Computed values

| formula | symmetry | case | method | result | lab value |
|---|---|---|---|---|---|
| Al₂PtNi | No. 123 | -0.8% uniaxial strain parallel to [001] | DFT (r2SCAN) | volume 13.2 Å^3/atom | - |
| InKS | No. 11 | (001) in-plane biaxial strain of +3% | DFT (r2SCAN) | ΔE vs. the undeformed cell 3.981 meV atom⁻¹; mean in-plane stress σ∥ (positive = tensile) 0.681 GPa | - |
| Al₂ZnB₆ | No. 191 | - | DFT (PBEsol) | lowest optical phonon frequency at Γ (imaginary shown as negative) 159.5 cm^-1; e-ph resistivity at room temperature (I ∥ ab) 4.580 μΩ cm; phonon resistivity ρph parallel to c at room temperature 2.643 μΩ cm; electron-phonon coupling constant λ 0.290; electronic MFP λe (T = 300 K) 36.20 nm | - |
| Cd4Pd2GaAl | P-6m2 | on the lattice of Mg4Pd2GaAl | DFT (PBEsol) | e-ph resistivity at room temperature (I ∥ ab) 6.234 μΩ cm; phonon resistivity ρph parallel to c at room temperature 17.38 μΩ cm; electron-phonon coupling constant λ 0.259; electronic MFP λe (T = 300 K) 17.73 nm | - |
| Cd₈S₅Te₃ | No. 156 | - | Stillinger-Weber (force field) | elastic tensor component C44 27.29 GPa; polycrystalline Poisson's ratio ν (Hill average) 0.267; polycrystalline longitudinal sound velocity 4.093 km s⁻¹; transverse wave speed cT in a polycrystalline solid 2.309 km s⁻¹; Debye temperature from elastic constants 252.0 K | - |
| WTe2 | R3m | +3% biaxial strain in the (0001) plane | hybrid DFT (HSE06) | calculated VBM–CBM gap 0.80 eV | WTe2 (1T' monolayer, Pmn21): band gap = 0.06 eV (monolayer, film, doped, ARPES) |
| Sr₄N₂HI | No. 166 | - | PBE0+SOC | lowest optical phonon frequency at Γ (imaginary shown as negative) 40.16 cm^-1 | - |
| D019 GaFe₃ | No. 194 | (10-10) in-plane biaxial strain of +0.8% | DFT (PBEsol) | volume 11.7 Å^3/atom | unstrained GaFe3 (Pm-3m): volume = 12.67 Å³/atom (diffraction) |
| Ga2Al3P5 | R3m | at 2 GPa | DFT (PBEsol) | calculated VBM–CBM gap 1.31 eV | - |
| GeSi₃ | No. 8 | - | PET-MAD-S 1.6 (machine-learned potential) | lowest optical phonon frequency at Γ (imaginary shown as negative) 89.54 cm^-1 | - |
| SrSi2-type barium disilicide | - | (111) in-plane biaxial strain of -2% | hybrid DFT (HSE06) | calculated VBM–CBM gap 0.35 eV | unstrained BaSi2 (orthorhombic BaSi2 type, Pnma): band gap = 1.3 eV (300 K, indirect) |
| CuY₂O₂ | No. 139 | - | MACE-MPA-0 (machine-learned potential) | ΔEf -2.34 eV per atom | - |
| wurtzite indium antimonide | - | under +3.6% shear between [1-100] and [0001] | PET-OMat-S (machine-learned potential) | ΔE vs. the undeformed cell 2.424 meV atom⁻¹; τ 0.580 GPa | - |
| Na₂Cs₂OAt₂ | No. 139 | - | DFT (r2SCAN) | volume 37.3 Å^3/atom | - |
| TiBaN₂ | No. 122 | at 5 gigapascals | r2SCAN+SOC | calculated VBM–CBM gap 2.12 eV | - |
| BeZn4SeTe4 | Imm2 | +1.5% biaxial strain in the (001) plane, other dimensions held | DFT (r2SCAN) | ε(0) 10.9 | - |
| K2HfWO6 | Fm-3m | - | DFT (r2SCAN) | calculated lowest direct band-gap energy E_dir 2.425 eV | - |
| InRh₂Mg | No. 123 | - | hybrid DFT (HSE06) | elastic tensor component C13 111.1 GPa; elastic tensor component C33 249.0 GPa; elastic tensor component C44 94.94 GPa; polycrystalline Poisson's ratio ν (Hill average) 0.274; polycrystalline longitudinal sound velocity 5.343 km s⁻¹; transverse wave speed cT in a polycrystalline solid 2.979 km s⁻¹ | - |
| BaSrHfNbO6 | F-43m | - | hybrid DFT (HSE06) | calculated VBM–CBM gap 0.00 eV | - |
| Ti2PtNiGe2 | P-4m2 | - | optB88-vdW | volume 16.5 Å^3/atom | - |
| Ga₃InP₃Sb | No. 6 | - | DFT (r2SCAN) | volume 23.7 Å^3/atom | - |
| Cu₂Co | No. 12 | at the lattice parameters of IrCu₂ | PET-OMat-S (machine-learned potential) | lowest optical phonon frequency at Γ (imaginary shown as negative) 103.6 cm^-1 | - |
| AlFeF₅ | No. 71 | - | DFT (PBEsol) | net spin moment 0.57 μB/atom | - |
| LiAu₃Hf₂ | No. 99 | - | DFT (r2SCAN) | ΔEf -0.43 eV per atom | - |